Compound	Symmetry	Functional	V/N [Å³/atom]	lab value
BaHfN2	P4/nmm	r2SCANh	17.9	-
PtY2LuC	C2/m	r2SCAN meta-GGA	21.1	-
Ag3Y3Sr2NaTe9	Pnma	r2SCAN meta-GGA	31.0	-
MAB phase AlMo2B2	Cmmm	DFT (PBEsol)	10.9	-
Lu3ScO6	R-3	HSE06 hybrid DFT	13.4	-
lanthanum	P6/mmm	r2SCAN+rVV10	36.2	La (Fm-3m): volume 37.30 Å³/atom (diffraction)
beryllium oxide	P63/mmc	r2SCAN+rVV10	8.1	BeO (P63mc): volume 6.90 Å³/atom (diffraction)
Al2CuAgS4	I-42m	r2SCANh	19.7	-
WYO4	Cmmm	HSE06 hybrid DFT	12.9	-
copper aluminum oxide	I-4m2	HSE06 hybrid DFT	12.6	CuAlO2 (R-3m): volume 10.04 Å³/atom (diffraction)
BiLa7O12	R-3	r2SCAN+rVV10	18.1	-
WKCsS4	Pnma	HSE06+D3	28.9	-